At the MACE-MPA-0 (machine-learned potential) level, magnesium mercury zinc oxide (MgHg2ZnO4) [Pmmm] shows a V/N of 13.0 Å3/atom.
According to PBE, barium lead tin oxide (BaPbSn2O6) [Amm2] has a largest Pb–ligand distance in the first coordination shell of 2.432 Å.
According to PET-OMat-S (machine-learned potential), magnesium cobalt oxide (MgCoO2) [R-3m] has an elastic stiffness c44 of 95.46 GPa, a Poisson's ratio from the Hill-averaged bulk and shear moduli of 0.214, a v_L (polycrystal) of 7.544 km/s, a transverse acoustic velocity v_T in polycrystalline form of 4.551 km/s and a Debye temperature from elastic wave velocities of 702.9 K.
According to r²SCAN, Co5Pt2Cu [P3m1] has a net spin moment of 1.20 μB per atom.
Experimentally, PbTiO3 (P4mm) has a volume of 12.67 Å³/atom (158 K, diffraction). According to SevenNet-l3i5+D3(BJ) (machine-learned potential), cubic PbTiO3 [Pm-3m] has a V/N of 12.3 Å3/atom.
According to r²SCAN, ScInGa2O6 [P3m1] (remark: doubtful) has a directionally averaged hole effective mass (harmonic mean) of 0.865 m_0.
At the LDA level, LaTiO2Te [P4/mmm] (remark: doubtful) shows a largest on-site spin moment of 0.000 μB.
At the PBE level, TiSiO4 [Cmmm] (remark: without LO-TO splitting) shows an ω_max(Γ) of 827 cm^-1.
At the PBE level, indium gallium aluminum phosphide (InGaAlP3) [P3m1] (initialized in form 1 of P3m1) shows a theoretical E_g of 0.91 eV.
At the AM05 level, SrFe2TiO6 [R32] (remark: not the ground state) shows a net spin moment of 0.60 μB per atom.
At the PBEsol level, potassium yttrium cobalt oxide (KYCo2O6) [P4/mmm] shows a unit-cell parameter a of 5.400 Å, a c lattice constant of 3.568 Å, a density ρ of 5.456 g/cm3 and an avg. NN distance r_NN of 1.998 Å.
When GeS (alpha-SnS type, Pnma) is measured, the bulk modulus is 40.7 GPa. According to LDA, rock-salt GeS [Fm-3m] has a bulk modulus K of 76 GPa.
At the rev-vdW-DF2 level, NbSeTe [P-6m2] shows a density ρ of 6.842 g/cm3, an avg. NN distance r_NN of 2.710 Å, a unit-cell parameter a of 3.537 Å, a c lattice constant of 13.42 Å and a mean distance between the niobium site and the 6 closest atoms of 2.710 Å.
Experimentally, PdSe2 (Pbca) has a density of 6.77 g/cm³ (distorted pyrite-type orthorhombic) and a = 5.72, b = 5.8, c = 7.67 Å (diffraction, on the paper's own axes). According to rVV10, orthorhombic PdSe2 has a density ρ of 6.904 g/cm3, an avg. NN distance r_NN of 2.526 Å, a unit-cell parameter a of 6.305 Å, a b lattice parameter of 6.326 Å, a c lattice constant of 6.377 Å and a mean distance between the selenium site and the 3 closest atoms of 2.586 Å.
At the PBE level, MgAu2Al [P63/mmc] (-3% uniaxial strain along [0001]) shows a σ_uniaxial (tensile > 0) of -4.826 GPa.
According to LDA, SnSiO4 [C2/m] (+2% biaxial strain in the (100) plane) has a CBM effective mass of 0.53 m_0.
According to r2SCAN+rVV10, Li2Mg4PtNi intermetallic [R-3m] has a DOS within ~0.2 eV of E_F of 0.398 states/eV per atom.
According to PBEsol, LiMg2Cd3O8 [R3m] has a formation enthalpy of -1.13 eV atom⁻¹.
According to PBE, PbSiO3 [Pm-3m] (biaxially strained by +1.6% in the (111) plane, cell otherwise fixed) (remark: doubtful) has a lowest zone-center optical phonon frequency (negative if imaginary) of -51.20 cm^-1.
According to PBEsol, aluminum boride (AlB2) [P6/mmm] ((0001) plane strained biaxially by -1.5%) has a theoretical E_g of 0.00 eV.
According to PBE, Ga2NP [P3m1] has a V/N of 16.1 Å3/atom.
In the lab, unstrained SiO2 (P3121) shows a volume of 12.58 Å³/atom (diffraction). At the PBEsol level, SiO2 [P6_322] ((0001) plane strained biaxially by +1.2%) shows a V/N of 16.2 Å3/atom.
At the r²SCAN level, NiIn2 [I4/mcm] shows a theoretical E_g of 0.00 eV.
According to PBE+D3(BJ), magnesium iodide (MgI2) [R-3m] ((0001) plane strained biaxially by -2.4%) (remark: without LO-TO splitting) has an ω_max(Γ) of 283 cm^-1.